First-principles data

## dicobalt carbide [Pnnm], +1.2% strain applied along the [100] axis
HSE06 results
average volume per atom: 8.7 Å³/atom
measured: unstrained Co2C (Pnnm): volume 9.38 Å³/atom (diffraction)

## Au2AgIn2Sn [P-4m2]
r2SCAN+SOC results
ΔEf: -0.17 eV/atom

## In2GaAlSbAs3 [P1]
HSE06 results
average volume per atom: 27.0 Å³/atom

## HfWSe2Te2 [P3m1], using the VWSe2Te2 cell parameters
MS-PBEl results
calculated bandgap: 0.00 eV

## LiFeI4 [I-4]
PET-OMat-S (machine-learned potential) results
remark: not the ground state
ΔEf: -0.67 eV/atom

## TiPdAl [P6_3/mmc], (0001) plane strained biaxially by -1%
PET-OMAD-S (machine-learned potential) results
strain energy Es: 2.929 meV atom⁻¹
average in-plane stress (σxx + σyy)/2 (tensile > 0): -3.163 GPa

## HgZn2Sn2Te5 [Imm2]
HISS results
remark: doubtful: it relaxed to a cell whose proportions differ from the given one's by over 8%
average volume per atom: 29.7 Å³/atom

## SrCaNCl [R-3m]
HSE06 results
ΔEf: -1.53 eV/atom

## Au2AgIn [P4/mmm]
HSE06 results
average volume per atom: 18.8 Å³/atom

## In4NSb3 [P3m1]
r2SCAN+SOC results
average DOS within approximately ±0.2 eV of the Fermi level: 0.151 states/eV per atom

## InBiS3 [C2/m]
r2SCAN+D4 results
calculated bandgap: 1.61 eV
measured: InBiS3 (Pnma): band gap 1.3 eV (film, 500 nm, optical absorption)

## ordered Mg0.5Zn0.5O [R3m], (0001) plane strained biaxially by -1.5%
PET-OMAD-S (machine-learned potential) results
average volume per atom: 11.7 Å³/atom